Calculations on tetragonal Ni4In2Sn5Bi (space group P-42m, No. 111) with PET-OMat-S (machine-learned potential) yield a Hill-averaged shear modulus GH of 26.65 GPa, an E_Hill of 71.37 GPa, a frequency of the highest optical mode at Γ in the computed cell of 174.9 1/cm, a formation energy referenced to the P42/mcm phases of Ni2InSn3 and Ni2InBi3 of 16.17 meV/atom, a Hill-averaged Poisson ratio of 0.339 and an isotropic aggregate VP of 3.625 km/s. Calculations on tetragonal Zr8Ga3Co (space group P422, No. 89) with MACE-MPA-0 (machine-learned potential) yield a Hill-averaged shear modulus GH of 30.24 GPa, an E_Hill of 81.98 GPa, a frequency of the highest optical mode at Γ in the computed cell of 169.2 1/cm, a formation energy referenced to the I4/mcm phases of Zr2Co and Zr2Ga of 22.45 meV/atom, a Hill-averaged Poisson ratio of 0.355 and an isotropic aggregate VP of 4.412 km/s. With MACE-MPA-0 (machine-learned potential), we obtain for orthorhombic Na3TlI4 (space group Cmmm, No. 65) a Hill-averaged shear modulus GH of 6.89 GPa, an E_Hill of 17.88 GPa and a Hill-averaged Poisson ratio of 0.298. With GGA-PBEsol, we obtain for monoclinic Sr3LaPd4As4 (space group C2/m, No. 12) a Hill-averaged shear modulus GH of 35.06 GPa, an E_Hill of 91.66 GPa, a frequency of the highest optical mode at Γ in the computed cell of 230.4 1/cm, a Hill-averaged Poisson ratio of 0.307, an isotropic aggregate VP of 4.277 km/s and an aggregate shear-wave velocity VS of 2.257 km/s. Calculations on monoclinic Fe2Co3Ni2 (space group C2/m, No. 12) with EAM (force field) yield a Hill-averaged shear modulus GH of 55.48 GPa, an E_Hill of 149.1 GPa, a Hill-averaged Poisson ratio of 0.344, an isotropic aggregate VP of 5.200 km/s, an aggregate shear-wave velocity VS of 2.539 km/s and a θD from elastic constants of 379.7 K. Calculations on tetragonal Zr5Se4 (space group I4/m, No. 87) with PET-MAD-S 1.6 (machine-learned potential) yield a Hill-averaged shear modulus GH of 41.60 GPa, an E_Hill of 105.3 GPa, an elastic tensor component C11 of 122.0 GPa, an elastic tensor component C12 of 54.79 GPa, an elastic tensor component C13 of 45.58 GPa and an elastic tensor component C33 of 138.0 GPa. With SevenNet-l3i5 (machine-learned potential), we obtain for rhombohedral Pt3TiNi2Al9 (space group R3, No. 146) a Hill-averaged shear modulus GH of 37.57 GPa, an E_Hill of 102.2 GPa, a frequency of the highest optical mode at Γ in the computed cell of 372.6 1/cm, a formation energy referenced to the P3m1 phases of PtNiAl3 and PtTiAl3 of 24.82 meV/atom, a Hill-averaged Poisson ratio of 0.361 and an isotropic aggregate VP of 4.977 km/s. With MACE-MPA-0 (machine-learned potential), we obtain for orthorhombic CrPdAs (space group Pnma, No. 62) a Hill-averaged shear modulus GH of 32.88 GPa, an E_Hill of 89.67 GPa, a Hill-averaged Poisson ratio of 0.364, an isotropic aggregate VP of 4.333 km/s, an aggregate shear-wave velocity VS of 2.006 km/s and a θD from elastic constants of 268.0 K. Calculations on orthorhombic CaCoGa4 (space group Cmcm, No. 63) with SevenNet-0 (machine-learned potential) yield a Hill-averaged shear modulus GH of 17.56 GPa, an E_Hill of 48.09 GPa and a Hill-averaged Poisson ratio of 0.369. Calculations on tetragonal Ba2Sr2S3O (space group I4/mmm, No. 139) with MACE-MPA-0+D3(BJ) (machine-learned potential) yield a Hill-averaged shear modulus GH of 28.01 GPa, an E_Hill of 69.56 GPa, a frequency of the highest optical mode at Γ in the computed cell of 317.1 1/cm, a Hill-averaged Poisson ratio of 0.242, an isotropic aggregate VP of 4.417 km/s and an aggregate shear-wave velocity VS of 2.578 km/s. With PET-OMat-S (machine-learned potential), we obtain for orthorhombic MgNi2H3 (space group Cmce, No. 64) a Hill-averaged shear modulus GH of 44.80 GPa, an E_Hill of 118.3 GPa, a Hill-averaged Poisson ratio of 0.320, an isotropic aggregate VP of 5.754 km/s, an aggregate shear-wave velocity VS of 2.958 km/s and a θD from elastic constants of 496.8 K. Calculations on monoclinic NiVO4 (space group C2/m, No. 12) with SevenNet-0 (machine-learned potential) yield a Hill-averaged shear modulus GH of 29.97 GPa, an E_Hill of 80.87 GPa, a Hill-averaged Poisson ratio of 0.349, an isotropic aggregate VP of 5.639 km/s, an aggregate shear-wave velocity VS of 2.715 km/s and a θD from elastic constants of 398.9 K. Calculations on orthorhombic Zr2Fe8Si3Ge (space group Amm2, No. 38) with MACE-MPA-0 (machine-learned potential) yield a Hill-averaged shear modulus GH of 73.72 GPa, an E_Hill of 192.3 GPa, a frequency of the highest optical mode at Γ in the computed cell of 366.7 1/cm, a formation energy referenced to the P42/mnm phases of ZrFe4Si2 and ZrFe4Ge2 of 2.336 meV/atom, a Hill-averaged Poisson ratio of 0.304 and an isotropic aggregate VP of 6.034 km/s. With PET-OMat-S (machine-learned potential), we obtain for triclinic TiCrCo10 (space group P1, No. 1) a Hill-averaged shear modulus GH of 79.36 GPa, an E_Hill of 205.3 GPa, a frequency of the highest optical mode at Γ in the computed cell of 318.0 1/cm, a formation energy referenced to the Cm phases of CrCo5 and TiCo5 of -3.009 meV/atom, a Hill-averaged Poisson ratio of 0.294 and an isotropic aggregate VP of 5.626 km/s. With MACE-MPA-0+D3(BJ) (machine-learned potential), we obtain for orthorhombic K2PtI3Br (space group Amm2, No. 38) a Hill-averaged shear modulus GH of 7.32 GPa, an E_Hill of 18.15 GPa, a frequency of the highest optical mode at Γ in the computed cell of 204.9 1/cm, a formation energy referenced to the P4/mmm phases of K2PtBr4 and K2PtI4 of -4.798 meV/atom, a Hill-averaged Poisson ratio of 0.239 and an isotropic aggregate VP of 2.187 km/s. Calculations on monoclinic ZrW2O8 (space group C2/m, No. 12) with PET-OMat-S (machine-learned potential) yield a Hill-averaged shear modulus GH of 23.08 GPa, an E_Hill of 60.35 GPa, a frequency of the highest optical mode at Γ in the computed cell of 985.8 1/cm, a Hill-averaged Poisson ratio of 0.307, an isotropic aggregate VP of 4.151 km/s and an aggregate shear-wave velocity VS of 2.188 km/s. Calculations on rhombohedral BaSrLa2CoTe2O12 (space group R3, No. 146) with GGA-PBEsol yield a Hill-averaged shear modulus GH of 45.98 GPa, an E_Hill of 121.0 GPa, a frequency of the highest optical mode at Γ in the computed cell of 692.0 1/cm, a largest atomic spin magnetic moment of 2.495 Bohr magnetons, a formation energy referenced to the R-3 phases of Ba2La2CoTe2O12 and Sr2La2CoTe2O12 of 2.441 meV/atom and a Hill-averaged Poisson ratio of 0.315. With PET-OMat-S (machine-learned potential), we obtain for orthorhombic RuCo4AlSi4 (space group Amm2, No. 38) a Hill-averaged shear modulus GH of 61.39 GPa, an E_Hill of 167.1 GPa, a frequency of the highest optical mode at Γ in the computed cell of 385.8 1/cm, a formation energy referenced to the Cmmm phases of RuCo4Al5 and RuCo4Si5 of -29.43 meV/atom, a Hill-averaged Poisson ratio of 0.360 and an isotropic aggregate VP of 6.367 km/s. With r²SCAN, we obtain for rhombohedral Zr4CuAu3AlGa3 (space group R3m, No. 160) a Hill-averaged shear modulus GH of 57.93 GPa, an E_Hill of 150.7 GPa, a formation energy referenced to the P-43m phases of Zr4Au4AlGa3 and Zr4Cu4AlGa3 of 9.513 meV/atom, a Hill-averaged Poisson ratio of 0.300, an isotropic aggregate VP of 4.818 km/s and an aggregate shear-wave velocity VS of 2.574 km/s. With HSE, we obtain for cubic TaPtAl (space group F-43m, No. 216) a Hill-averaged shear modulus GH of 92.60 GPa, an E_Hill of 239.6 GPa, an elastic tensor component C11 of 287.8 GPa, an elastic tensor component C12 of 146.2 GPa, an elastic tensor component C44 of 110.8 GPa and a Hill-averaged Poisson ratio of 0.293. With MACE-MPA-0 (machine-learned potential), we obtain for orthorhombic Mn3Fe4Co (space group Pmm2, No. 25) a Hill-averaged shear modulus GH of 80.79 GPa, an E_Hill of 205.2 GPa, a frequency of the highest optical mode at Γ in the computed cell of 221.2 1/cm, a formation energy referenced to the Pmm2 phases of Mn3Fe5 and Mn3Co5 of 19.46 meV/atom, a Hill-averaged Poisson ratio of 0.270 and an isotropic aggregate VP of 5.433 km/s. Calculations on rhombohedral CsScS2 (space group R3m, No. 160) with PET-OMat-S (machine-learned potential) yield a Hill-averaged shear modulus GH of 25.38 GPa, an E_Hill of 64.14 GPa, an elastic tensor component C11 of 79.38 GPa, an elastic tensor component C12 of 28.22 GPa, an elastic tensor component C13 of 22.69 GPa and an elastic tensor component C33 of 102.1 GPa. With PET-OMat-S (machine-learned potential), we obtain for rhombohedral Fe4CoGa2 (space group R-3m, No. 166) a Hill-averaged shear modulus GH of 66.40 GPa, an E_Hill of 172.6 GPa, an elastic tensor component C11 of 264.2 GPa, an elastic tensor component C12 of 84.34 GPa, an elastic tensor component C13 of 74.79 GPa and an elastic tensor component C33 of 297.4 GPa. With GGA-PBEsol, we obtain for YVO4 (space group I41/amd) a Hill-averaged shear modulus GH of 50.69 GPa, an E_Hill of 135.5 GPa, an elastic tensor component C11 of 248.0 GPa, an elastic tensor component C12 of 50.60 GPa, an elastic tensor component C13 of 87.21 GPa and an elastic tensor component C33 of 316.1 GPa. In the lab, it shows a Young's modulus of 133 GPa, a C11 of 244.5 GPa (zircon, 300 K, ultrasonic), a C12 of 48.9 GPa, a C13 of 81.2 GPa and a C33 of 313.7 GPa (zircon, 300 K, ultrasonic). Calculations on orthorhombic Ta5VCo10 (space group Immm, No. 71) with PET-OMat-S (machine-learned potential) yield a Hill-averaged shear modulus GH of 73.29 GPa, an E_Hill of 198.3 GPa, a frequency of the highest optical mode at Γ in the computed cell of 275.6 1/cm, a formation energy referenced to the Cmmm phases of V3Co5 and Ta3Co5 of -12.92 meV/atom, a Hill-averaged Poisson ratio of 0.353 and an isotropic aggregate VP of 5.097 km/s. Calculations on monoclinic La3Ni4InGa (space group Cm, No. 8) with PET-OMat-S (machine-learned potential) yield a Hill-averaged shear modulus GH of 19.51 GPa, an E_Hill of 53.82 GPa, a frequency of the highest optical mode at Γ in the computed cell of 225.3 1/cm, a formation energy referenced to the C2/m phases of La3Ni4Ga2 and La3Ni4In2 of 0.784 meV/atom, a Hill-averaged Poisson ratio of 0.379 and an isotropic aggregate VP of 3.667 km/s. With PET-MAD-S 1.6 (machine-learned potential), we obtain for tetragonal Zr2TiCu (space group P4/mmm, No. 123) a Hill-averaged shear modulus GH of 31.22 GPa, an E_Hill of 84.85 GPa, an elastic tensor component C11 of 137.7 GPa, an elastic tensor component C12 of 77.01 GPa, an elastic tensor component C13 of 92.95 GPa and an elastic tensor component C33 of 105.8 GPa. Calculations on orthorhombic MgScGaSe4 (space group P222, No. 16) with HSE yield a Hill-averaged shear modulus GH of 12.62 GPa, an E_Hill of 33.80 GPa, a formation energy referenced to the P-42m phases of MgSc2Se4 and MgGa2Se4 of 16.38 meV/atom, a Hill-averaged Poisson ratio of 0.339, an isotropic aggregate VP of 3.642 km/s and an aggregate shear-wave velocity VS of 1.798 km/s. With MACE-MPA-0 (machine-learned potential), we obtain for Fe (space group Fm-3m) a Hill-averaged shear modulus GH of 75.64 GPa, an E_Hill of 162.5 GPa, an elastic tensor component C11 of 114.0 GPa, an elastic tensor component C12 of 38.43 GPa, an elastic tensor component C44 of 120.0 GPa and a Hill-averaged Poisson ratio of 0.074. As measured, Fe (Im-3m) has a Young's modulus of 205 GPa (polycrystal, mean of compiled measurements) and a Poisson's ratio of 0.279 (polycrystal). As measured, Fe (α bcc, Im-3m) has a shear modulus of 82 GPa. Calculations on tetragonal Ga2PAs (space group P4/mmm, No. 123) with MACE-MPA-0 (machine-learned potential) yield a Hill-averaged shear modulus GH of 42.50 GPa, an E_Hill of 109.3 GPa, an elastic tensor component C11 of 137.6 GPa, an elastic tensor component C12 of 78.38 GPa, an elastic tensor component C13 of 38.09 GPa and an elastic tensor component C33 of 183.7 GPa. With GGA-PBEsol, we obtain for rhombohedral BaTa2As2O11 (space group R-3m, No. 166) a Hill-averaged shear modulus GH of 47.48 GPa, an E_Hill of 119.0 GPa, an elastic tensor component C11 of 185.9 GPa and an elastic tensor component C12 of 76.65 GPa. Calculations on monoclinic Hf3Zr3C2P2 (space group Cm, No. 8) with PET-OMAD-S (machine-learned potential) yield a Hill-averaged shear modulus GH of 102.7 GPa, an E_Hill of 254.3 GPa, a frequency of the highest optical mode at Γ in the computed cell of 627.0 1/cm, a formation energy referenced to the Cmcm phases of Zr3CP and Hf3CP of -1.001 meV/atom, a Hill-averaged Poisson ratio of 0.239 and an isotropic aggregate VP of 5.650 km/s.